DFT results

Zr2FeIn3 in P63/mmc, on the lattice of Zr2FeAl3
functional: LDA
calculated energy band gap: 0.00 eV

cubic Cr4InTe8 in F-43m, all spins aligned parallel
functional: HSE12s
calculated energy band gap: 0.00 eV

hexagonal ZrPd2Al in P63/mmc
functional: PBEsol+DMFT
calculated energy band gap: 0.00 eV
experiment: ZrPd2Al (Heusler, Fm-3m): band gap = 0 eV (a metal, no gap)

orthorhombic Co2Pd3Fe in Pmm2, -1% uniaxial deformation along [001]
functional: AM05
calculated energy band gap: 0.00 eV

KCN in R3m, at 5 GPa
functional: HSE06
calculated energy band gap: 6.37 eV

ZrPtS4 in P-1
functional: HSE06+D3
calculated energy band gap: 2.05 eV

triclinic C18H10Cl2O2S2 in P-1, 4.5 GPa
functional: rev-vdW-DF2
calculated energy band gap: 1.10 eV
experiment: C18H10Cl2O2S2 (P-1) at ambient pressure: optical gap = 2.08 eV (295 K, optical spectroscopy)

monoclinic AsTe2 in C2/m, -3% uniaxial deformation along [100]
functional: HSE06+D3(BJ)
remark: doubtful: the k-points may have missed a band edge, or a crossing of bands
calculated energy band gap: 0.40 eV

Ba3Y4O9 in R3, -2.4% biaxial strain in the (0001) plane
functional: HSE06
calculated energy band gap: 5.02 eV
experiment: unstrained Ba3Y4O9 (R3): band gap = 5.59 eV (powder, diffuse reflectance)

trigonal Mo2CrRuN4 in P3m1
functional: PBEsol+DMFT
calculated energy band gap: 0.00 eV

trigonal V2Fe in P-3m1
functional: r²SCAN-L
calculated energy band gap: 0.00 eV

CTe2 in Cmce, at 3 GPa
functional: HSE06+D3(BJ)
calculated energy band gap: 0.00 eV

chalcopyrite CdGeP2 in I-42d, +4.5% biaxial strain in the (001) plane
functional: LDA
calculated energy band gap: 0.46 eV
experiment: CdGeP2 (chalcopyrite, I-42d): band gap = 1.72 eV (300 K, direct, undoped)

orthorhombic Cs2ZnSi in Cmcm, ε_biax = -3% in the (001) plane
functional: PBEsol+D3(BJ)
calculated energy band gap: 0.60 eV

monoclinic MnFe2PtPd2 in P2/m, lattice parameters set to MnFe2PtNi2 values
functional: PBEsol+DMFT
calculated energy band gap: 0.00 eV

C28H12F4N4O2S2 in P-1, at 4 GPa
functional: HSEsol
calculated energy band gap: 0.76 eV

rhombohedral Lu6MoO12
functional: PBEsol
calculated energy band gap: 1.90 eV

hexagonal La6InGe2 in P-62m
functional: vdW-DF3-opt1
calculated energy band gap: 0.00 eV

orthorhombic Ca2CuO3 in Immm, 5 GPa
functional: PBEsol+U
calculated energy band gap: 0.00 eV
experiment: Ca2CuO3 (Immm) at ambient pressure: band gap = 1.7 eV (electron spectroscopy)

trigonal TiAgAl3 in P3m1
functional: PBEsol+DMFT
calculated energy band gap: 0.00 eV

orthorhombic ordered Ga0.2Al0.8As0.2Sb0.8 in Imm2, 1 GPa
functional: r2SCAN
calculated energy band gap: 0.97 eV

cubic Na6Bi2SC4O16 in Fd-3
functional: revM06
calculated energy band gap: 0.74 eV

triclinic Al2TeSe2 in P1
functional: AM05
calculated energy band gap: 2.17 eV

trigonal Gd2S2Te in P-3m1, lattice parameters set to Ac2S2Te values
functional: PBEsol
calculated energy band gap: 0.67 eV

orthorhombic C4H12CdI2N4S4 in Fdd2
functional: HSE06+D3(BJ)
calculated energy band gap: 3.46 eV

tetragonal V5W3Pd4 in I4mm, I4mm chemical order, 67% hetero-pairs
functional: r²SCAN+SOC
calculated energy band gap: 0.00 eV

GaB2As2Sb in Imm2, +1% biaxial strain in the (100) plane
functional: r2SCAN
calculated energy band gap: 0.00 eV

hexagonal Co4PdCu in P-6, uniaxial ε_[11-20] = +1.6%, ε⊥ = 0
functional: HSE06
calculated energy band gap: 0.00 eV

tetragonal CdInAlSe4 in I-4, lattice parameters set to MgInAlSe4 values
functional: CAM-B3LYP
calculated energy band gap: 4.88 eV

tetragonal CsPbBr3
functional: HSE06
calculated energy band gap: 2.52 eV

tetragonal Ru4CoPtAl6 in P4/mmm, ε_biax = -1% in the (001) plane
functional: r2SCAN
calculated energy band gap: 0.00 eV

LiLuS2 in R-3m, -3% biaxial strain in the (0001) plane
functional: TM
calculated energy band gap: 1.60 eV